Task: estimate the DFT (r2SCAN) result for LaLuAl4 (F-43m).
Answer: mean atomic volume 20.8 A^3/atom

Q: What does DFT (r2SCAN) give for NaNiF3 (Cmcm, no. 63)?
A: The mean atomic volume is 11.0 A^3/atom.
As measured, NaNiF3 (Cmcm) has a volume of 11.26 Å³/atom (293 K, diffraction).

Task: estimate the DFT (r2SCAN) result for KPt4Si4 (I4/m, no. 87).
Answer: mean atomic volume 18.1 A^3/atom

Task: estimate the HSEsol result for KAu3S2 (P63mc).
Answer: mean atomic volume 27.9 A^3/atom